Calculated properties

MnSiO3 in R3c, at 2.5 GPa / PBEsol / maximum local spin moment 4.454 μB
MnS in R-3m, (0001) in-plane biaxial strain of -0.8% / PBE / maximum local spin moment 4.061 μB; vs measured: unstrained MnS (α, Fm-3m): ordered moment = 5 μB (for Mn, low temperature, neutron diffraction)
VCrCl<sub>6</sub>, 2D slab, uniaxial ΔL/L<sub>0</sub> = +1% along the in-plane direction orthogonal to a shortest lattice vector / PBEsol / maximum local spin moment 2.863 μB
MnGeS<sub>2</sub> in C2/m, under biaxial strain of -1.5% in the (001) plane, other dimensions fixed / LDA (VWN)+U / maximum local spin moment 4.430 μB
ordered TiCl<sub>1.5</sub>I<sub>1.5</sub> in Pm, uniaxial strain ∥ [010]: +0.75% / PBE+D3(BJ) / maximum local spin moment 0.104 μB / total energy per atom referenced to zero strain 0.196 meV atom⁻¹ / longitudinal stress in uniaxial tension (+) or compression (−) 0.430 GPa
Rb<sub>4</sub>VSbO<sub>5</sub> in Cm / r2SCAN / maximum local spin moment 0.000 μB
ScFe4Al4Sn4 in Fmm2 / PBE / maximum local spin moment 1.650 μB
RbMn<sub>7</sub>O<sub>12</sub> in Im-3 / r2SCAN / maximum local spin moment 3.850 μB
Mn2AsPSe6, sheet / r²SCAN+rVV10 / maximum local spin moment 3.939 μB
Al2GaGdO6 in #8, using the InGaAl2O6 cell parameters / r2SCAN / maximum local spin moment 6.697 μB
NaTl2CrF6 in Fm-3m / PBE+U / maximum local spin moment 2.910 μB
Na<sub>4</sub>CrFe<sub>3</sub>O<sub>8</sub> in P-1 / PBE+U / maximum local spin moment 4.280 μB
LiMnAsO<sub>4</sub> in I-4 / mBJ / maximum local spin moment 4.610 μB
Cr<sub>2</sub>Ni<sub>3</sub>B<sub>6</sub> in Amm2 / PBE / maximum local spin moment 0.000 μB
NaCoAs<sub>3</sub>O<sub>9</sub> in Cc / PBE+U / maximum local spin moment 2.750 μB
Na4Li2VO5 in Cmcm / PBE+U / maximum local spin moment 1.010 μB
NaNi<sub>4</sub>F<sub>13</sub> in I-4 / PBE+U / maximum local spin moment 2.250 μB
Cr<sub>2</sub>F<sub>3</sub>Cl<sub>3</sub>, 2D slab / PBE / maximum local spin moment 3.041 μB
Eu<sub>2</sub>Ir<sub>3</sub>Ga<sub>9</sub> in Cmcm / PBE+U / maximum local spin moment 6.700 μB
Mo<sub>3</sub>CrN<sub>4</sub> in C2/m, at 10 GPa / HSEsol / maximum local spin moment 2.165 μB
CdCl2-type NiCl2 in R-3m / LDA / maximum local spin moment 1.345 μB; vs measured: ordered moment = 2.11 μB (for Ni)
Li<sub>4</sub>Mn<sub>5</sub>Sb<sub>3</sub>O<sub>16</sub> in Cm / r2SCAN / maximum local spin moment 4.520 μB
Li<sub>2</sub>CuMn<sub>3</sub>O<sub>8</sub> in R-3m / r2SCAN / maximum local spin moment 2.505 μB
Ti<sub>5</sub>VO<sub>10</sub> in Amm2 / PBEsol (remark: doubtful) / maximum local spin moment 1.526 μB